{"formula": "PbHgSSe", "sg": "P3m1", "xc": "DFT-HSE06", "calculated minimum direct band gap [eV]": 1.595}
{"formula": "Ba3P2", "sg": "P-3m1", "xc": "DFT-HSE06", "remark": "doubtful", "calculated minimum direct band gap [eV]": 0.847}
{"formula": "AgGa3As2S2", "sg": "P-4m2", "case": "in the AgGa3As2Se2 lattice", "xc": "LC-ωPBE", "calculated minimum direct band gap [eV]": 5.772}
{"formula": "Rb2MgCdF6", "sg": "Fm-3m", "case": "(001) plane strained biaxially by +2.25%", "xc": "DFT-PBEsol", "calculated minimum direct band gap [eV]": 4.924}
{"formula": "BCT-ZnO", "case": "uniaxially strained by +1.6% along [001]", "xc": "DFT-HSE06", "calculated minimum direct band gap [eV]": 2.383, "measured": "unstrained ZnO (hexagonal, P63mc): band gap = 3.35 eV"}
{"formula": "RbTl2NbSe4", "sg": "I-42m", "xc": "DD-RSH-CAM", "calculated minimum direct band gap [eV]": 3.100}
{"formula": "Be2CuAlTe4", "sg": "I-42m", "case": "at a pressure of 4.5 GPa", "xc": "HISS", "calculated minimum direct band gap [eV]": 2.603}
{"formula": "chalcopyrite InGaP2", "xc": "WC", "calculated minimum direct band gap [eV]": 1.047, "measured": "Ga0.5In0.5P (alloy, F-43m): band gap = 1.9 eV (298 K, direct, random alloy (disordered Ga/In))"}
{"formula": "cubic GaN", "case": "(110) plane strained biaxially by -1.2%", "xc": "DFT-r2SCAN", "calculated minimum direct band gap [eV]": 2.225, "measured": "unstrained GaN (cubic, F-43m): band gap = 3.3 eV"}
{"formula": "Ag2GeS3", "sg": "Cc", "case": "(010) plane strained biaxially by -1%", "xc": "HSE03", "calculated minimum direct band gap [eV]": 1.457, "measured": "unstrained Ag2GeS3 (Cmc21): smallest direct gap = 2.13 eV (powder, UV-vis diffuse reflectance)"}
{"formula": "BaO2", "sg": "Immm", "xc": "HISS", "calculated minimum direct band gap [eV]": 4.951}
{"formula": "Cd3Mg3Se5Te", "sg": "P3m1", "xc": "evGW0@r2SCAN", "calculated minimum direct band gap [eV]": 2.356}